DFT results

* Ba$_3$In$_2$O$_6$ (I4/mmm, No. 139), under uniaxial strain of +1.2% in the [001] direction: PBEsol cell volume per atom 17.2 Å3/atom; vs expt.: unstrained Ba3In2O6 (I4/mmm): volume = 17.33 Å³/atom (diffraction)
* LuNbO4 (P2/c): HSE06@PBE computed E$_g$ (direct) 5.632 eV
* CrHfN$_3$Nb (P3m1, No. 156): WC DOS near E$_F$ (about ±0.2 eV) 0.359 states/eV per atom, near-E$_F$ spin polarization -9.00 %, largest on-site spin moment 2.048 Bohr magnetons
* Al$_3$N$_7$Sc$_2$Y$_2$ (R$\bar{3}$m, No. 166): PET-MAD-S 1.6 (machine-learned potential) wavenumber of the lowest-lying optical phonon at the Brillouin zone centre (negative if imaginary) 78.19 cm-1
* PtSe (P4$_2$/mmc, No. 131): r2SCAN computed E$_g$ (direct) 0.354 eV
* GaSbTe$_3$ (Immm, No. 71): PBE formation energy -0.09 eV atom⁻¹
* orthorhombic BaI2 (Pnma), +2.25% uniaxial strain along [100]: PBE a-axis length 9.173 Å, lattice parameter b 5.370 Å, c-axis length 10.79 Å, density 4.890 g/cm3, average nearest-neighbor distance ⟨d$_{NN}$⟩ 3.541 Å, shortest Ba–neighbor distance in the first coordination shell 3.514 Å; vs expt.: BaI2 (Pnma): a = 8.922, b = 5.304, c = 10.695 Å (diffraction, on the paper's own axes); unstrained BaI2 (orthorhombic, Pnma): density = 5.15 g/cm³ (298 K)
* rock-salt indium(II) selenide (Fm$\bar{3}$m, No. 225): LDA (VWN) (remark: doubtful: it includes the strain energy of another functional's geometry) energy difference ΔE with respect to the P$\bar{6}$m2 phase 26.30 meV/atom
* BiSb3SeTe5 (R3m): r²SCAN+D4 (remark: doubtful: the gap is so narrow that the bands may be inverted) hole conductivity effective mass (directional harmonic mean) 0.039 m₀
* wurtzite indium(III) antimonide: PBEsol (remark: without LO-TO splitting) ω$_{max}$(Γ) 175 cm-1; vs expt.: InSb (F-43m): highest zone-centre phonon = 179.5 cm⁻¹ (300 K, THz-TDS and far-FTIR reflectivity)
* HgS$_6$Zn$_5$ (P3m1, No. 156): PBEsol cell volume per atom 20.2 Å3/atom
* AsGa$_4$N$_2$P (P3m1, No. 156), under uniaxial strain of +1.5% in the [0001] direction: LDA cell volume per atom 15.9 Å3/atom
* silicon dioxide (Ima2, No. 46), (001) in-plane biaxial strain of +1.6%, no out-of-plane cell relaxation: GLLB-SC average electron effective mass 0.66 m₀; vs expt.: SiO2 (amorphous): electron mass = 0.5 m_e (film, tunnelling effective mass, thermally grown thin oxide, Fowler-Nordheim tunnelling)
* AsNbO$_{10}$Ta$_2$ (Pm, No. 6): PBE cell volume per atom 13.6 Å3/atom
* La$_3$NbO$_{14}$TaY$_3$ (P1, No. 1), biaxially strained by +1.6% in the (001) plane: PBEsol cell volume per atom 14.0 Å3/atom
* CrNTi (P3m1, No. 156): PBEsol cell volume per atom 10.6 Å3/atom
* Ta (Fm-3m): EAM (force field) (remark: doubtful: the cell is unstable against strain in DFT) elastic tensor component C$_{11}$ 71.27 GPa, elastic tensor component C$_{12}$ 148.3 GPa, elastic tensor component C$_{44}$ 69.46 GPa
* O$_6$SnSrTi$_2$ (Fm$\bar{3}$m, No. 225): PBEsol G$_{Hill}$ 104.1 GPa, polycrystalline Young's modulus (Hill) 263.5 GPa, elastic tensor component C$_{11}$ 331.8 GPa, elastic tensor component C$_{12}$ 116.0 GPa, elastic tensor component C$_{44}$ 101.6 GPa
* L12 Ag$_3$Mg, biaxially strained by +1% in the (001) plane: LDA DOS near E$_F$ (about ±0.2 eV) 0.288 states/eV per atom, average band velocity magnitude at E$_F$ 12.32 10⁵ m/s
* Zr2CN (P-3m1): PET-OMAD-S (machine-learned potential) formation energy -1.48 eV atom⁻¹
* Al$_2$As$_3$Bi$_2$In$_3$ (R3m, No. 160): vdW-DF-cx computed bandgap 0.00 eV
* ordered Sn$_{0.5}$Ge$_{0.5}$O$_2$ (Pmn2$_1$, No. 31), biaxially strained by -0.8% in the (001) plane: PBE cell volume per atom 11.1 Å3/atom
* h-boron nitride (P6$_3$/mmc, No. 194), +1.5% [0001] uniaxial strain, lateral dimensions fixed: rev-vdW-DF2 wavenumber of the lowest-lying optical phonon at the Brillouin zone centre (negative if imaginary) 31.72 cm-1
* LiAlW2O8 (P2), -2.25% biaxial strain in the (100) plane, other dimensions held: HSE06@PBE computed bandgap 4.88 eV
* fcc iridium: MACE-MPA-0 (machine-learned potential) bulk modulus 447 GPa; vs expt.: bulk modulus = 355 GPa
* ordered GaAs$_{0.5}$Sb$_{0.5}$ (P3m1, No. 156): revPBE formation energy -0.24 eV atom⁻¹
* ordered CuIn$_{0.5}$Al$_{0.5}$O$_2$ (P$\bar{3}$m1, No. 164): GW (G0W0@PBE) computed bandgap 1.65 eV
* lithium iodide (P6$_3$mc, No. 186): PBE cell volume per atom 33.6 Å3/atom; vs expt.: LiI (Fm-3m): volume = 27.00 Å³/atom (diffraction)
* Si4GeC3 (P-43m), -1% uniaxial strain along [111]: r2SCAN (remark: doubtful) DOS near E$_F$ (about ±0.2 eV) 0.086 states/eV per atom
* ilmenite-type LiTaO3 (R-3): PBE cell volume per atom 11.6 Å3/atom; vs expt.: LiTaO3 (R3c): volume = 10.57 Å³/atom (293 K, diffraction)
* ordered In$_{1.5}$Al$_{0.5}$O$_3$ (R3, No. 146): SevenNet-l3i5 (machine-learned potential) (remark: without LO-TO splitting) ω$_{max}$(Γ) 614 cm-1
* Al2PAs (Pmn21): MACE-MPA-0 (machine-learned potential) cell volume per atom 21.9 Å3/atom